First-principles data

Calculations on W6Ge2P (P-62m) with PET-OMat-S (machine-learned potential) yield a compression modulus of 248 GPa.
With PET-OMAD-S (machine-learned potential), we obtain for CsRbGa2S4 (C2) a V/N of 29.2 Å^3/atom.
With r²SCAN, we obtain for Sr3Se2Te (P-3m1) a V/N of 33.0 Å^3/atom.
With WC, we obtain for TiNiSi4 (P4/mmm) (+1.6% biaxial strain in the (100) plane) a DOS near E_F (about ±0.2 eV) of 0.363 states/eV per atom.
Calculations on the vanadium tungsten boride VW2B2 (P4/mbm) with r²SCAN yield a DOS near E_F (about ±0.2 eV) of 0.420 states/eV per atom.
With r2SCAN+D3(BJ)-ATM, we obtain for the potassium gallium fluoride K2GaF5 (P4/mmm) (keeping the K2AlF5 lattice) (remark: without LO-TO splitting) a highest optical phonon frequency at Γ of 705 cm^-1.
With HSE, we obtain for L12 titanium trialuminide (Pm-3m) (shear strain of +4.5% between the [110] and [001] directions) (remark: without LO-TO splitting) a highest optical phonon frequency at Γ of 371 cm^-1.
With HSE, we obtain for Cd7S2Se2Te3 (R3m) a calculated E_gap of 0.83 eV.
With SCAN+rVV10, we obtain for the calcium palladium zinc germanide CaPdZnGe (R3m) a DOS near E_F (about ±0.2 eV) of 0.437 states/eV per atom and an average band velocity magnitude at E_F of 5.955 10⁵ m/s.
Calculations on ordered Cd0.6Zn0.4Se0.4S0.4Te0.2 (Imm2) with optB88-vdW yield a V/N of 26.9 Å^3/atom.
With r²SCAN, we obtain for Sr2OTe (P4/nmm) a V/N of 27.2 Å^3/atom.
With GGA-PBEsol, we obtain for the lithium gold oxide LiAuO2 (C2/m) an E_f of -0.92 eV per atom.
With HSE, we obtain for InSbO3 (R3m) (at p = 3 GPa) a calculated min. direct gap of 4.896 eV.
With GGA-PBEsol, we obtain for ScGa3Al2 (P-3m1) a lowest q = 0 optical phonon frequency ν_opt (minus sign if imaginary) of 86.09 cm^-1, a phonon-limited basal-plane resistivity at room temperature of 17.39 μΩ·cm, a phonon-limited resistivity along the c axis at room temperature of 32.78 μΩ·cm, an electron-phonon coupling strength λ of 0.312 and an average distance an electron travels between collisions at room temperature of 12.31 nm.
Calculations on baddeleyite-type TiO2 (P21/c) with DD-RSH-CAM yield a calculated E_gap of 4.66 eV. As measured, TiO2 (anatase, I41/amd) has a band gap of 3.2 eV (bulk value).
Calculations on Ca2AuBi (Fm-3m) with r²SCAN yield a V/N of 27.3 Å^3/atom.
With PET-OMAD-S (machine-learned potential), we obtain for ordered Cs1.5K0.5PtH2 (P-4m2) a V/N of 27.5 Å^3/atom.
With r²SCAN, we obtain for the cesium rubidium cadmium phosphide Cs2Rb2CdP2 (R-3m) (remark: without LO-TO splitting) a highest optical phonon frequency at Γ of 340 cm^-1.
Calculations on SrSnNb2O8 (C2/m) with HSE yield an E_f of -2.54 eV per atom.
Calculations on CdTe (cadmium telluride) (C2) with GGA-PBEsol yield a V/N of 30.3 Å^3/atom. When CdTe (F-43m) is measured, the volume is 34.01 Å³/atom (diffraction).
With HSE, we obtain for Na3KSiCN4 (Cm) a calculated E_gap of 2.20 eV.
Calculations on Hf2OSe (R3m) with optB88-vdW yield a calculated E_gap of 0.00 eV.
Calculations on the lead tin oxide Pb3SnO6 (R-3) with AM05 (remark: doubtful: it includes the strain energy of another functional's geometry) yield an E_f of -1.13 eV per atom.
With r²SCAN, we obtain for In2SSe2 (Cc) a lowest q = 0 optical phonon frequency ν_opt (minus sign if imaginary) of 39.78 cm^-1, a mean electronic dielectric constant ε_∞ of 6.080 and an orientationally averaged refractive index in the long-wavelength limit of 2.466.
Calculations on Li2RbSbBr6 (R-3) with PBE0 yield a calculated min. direct gap of 4.434 eV.
With HSE, we obtain for CdZn3Se2Te2 (Cm) (+3.6% biaxial strain in the (001) plane) a V/N of 28.5 Å^3/atom.
With GGA-PBEsol, we obtain for the silver vanadium telluride Ag3VTe4 (P-43m) ((110)-plane biaxial strain: +2%) a calculated E_gap of 0.39 eV.
Calculations on Ba4As2HBr (R-3m) (+3% (0001) biaxial strain, out-of-plane dimension fixed) with WC yield a calculated E_gap of 1.34 eV.
Calculations on AgIrCaBaN (Imma) ((001)-plane biaxial strain: -0.5%) with HSE yield a DOS near E_F (about ±0.2 eV) of 0.374 states/eV per atom, a strain energy E_s of 0.726 meV atom⁻¹ and a half-trace of the in-plane stress tensor (compression negative) of -1.057 GPa.
With HSEsol, we obtain for intermetallic BaMgPdCd (R3m) a lowest q = 0 optical phonon frequency ν_opt (minus sign if imaginary) of 58.83 cm^-1.
With PET-OMAD-S (machine-learned potential), we obtain for SnZr4C2As (P-6m2) a V/N of 16.8 Å^3/atom.
With HSE, we obtain for the scandium nickel boride ScNi2B2 (C2/c) a DOS near E_F (about ±0.2 eV) of 0.387 states/eV per atom.